Calculated properties

At the PET-OMAD-S (machine-learned potential) level, the neutral Al(i) defect in AuGaAl [R-3m, no. 166] (supercell size: 24 atoms, reference: pure elements) shows a formation energy of 1.0 eV.
At the PBE level, In3Al2PAs4 [R3m, no. 160] shows a bulk modulus of 57 GPa.
At the PBE+D3 level, the Li(Sn) defect in B1 SnC (1/16 substitution) (remark: doubtful) shows a density of states within about 0.4 eV of the Fermi level of 0.431 states/eV per atom.
According to MACE-MPA-0+D3(BJ) (machine-learned potential), the P(Se) defect (site 4 of 4) in HfZrSe4 [P-3m1, no. 164] (1/24 substitution) has a substitution energy of 1.9 eV.
According to PBEsol, TiCo2Be [Fm-3m, no. 225] (remark: doubtful) has a density of states within about 0.2 eV of the Fermi level of 0.171 states/eV per atom.
At the revPBE+D3(BJ) level, the (10-10) facet of Mg4PBr5 [P-62m, no. 189] (film 6.8 angstroms in thickness) shows an ionization energy of 6.0 eV.
In experiments on Ti (P63/mmc), the work function is 4.14 eV (contact potential). At the LDA level, the (001) facet of Ti [Fm-3m, no. 225] (film 12.3 angstroms in thickness) shows a work function of 4.1 eV.
Measurements on TiAl (P4/mmm) find a formation enthalpy of -72.7 kJ/mol. At the PBEsol level, gamma-TiAl (remark: doubtful: it includes the strain energy of another functional's geometry) shows a formation energy of -0.4 eV per atom.
According to LDA, SiGe4C7 [Cm, no. 8] (remark: doubtful: it includes the strain energy of another functional's geometry) has an energy of mixing from Si5C7 and Ge5C7 in the Cm structure of 97.88 meV/atom.
At the LAK level, the Ge(B) defect in NaMgBO3 [C2/c, no. 15] (25% Ge doping) shows a net spin moment of the cell of 1 μB and a largest spin moment on one atom of 0.271 μB.
At the PBEsol level, CoNiGe2Si2 [R3m] shows a calculated band gap of 0.0 eV.
According to SevenNet-l3i5 (machine-learned potential), the (110) facet of MgZnO2 [P4/mmm, no. 123] (film 10.7 angstroms in thickness) has a surface energy of 0.7 J/m².
According to PBEsol+D3(BJ), In2SiGeO7 [Cm, no. 8] has an energy of mixing from In2Si2O7 and In2Ge2O7 in the C2/m structure of -0.829 meV/atom.
At the PBE level, the (11-20) facet of PtNiSi [P3m1, no. 156] (film 7.8 angstroms in thickness) shows a surface energy of 1.7 J/m².
When MgZn3O4 (alloy, P63mc) is measured, the band gap is 3.83 eV (film, optical absorption). At the PBE+D3 level, the (010) surface of MgZn3O4 [Cm] (4.9 Å film) shows a calculated smallest direct gap of 1.916 eV.
At the WC level, the neutral V(Si) defect (site 2 of 4) in SiGe [Pm, no. 6] (32-atom supercell, Ge-rich conditions) (remark: doubtful: it includes the strain energy of another functional's geometry) shows a formation energy of 2.6 eV.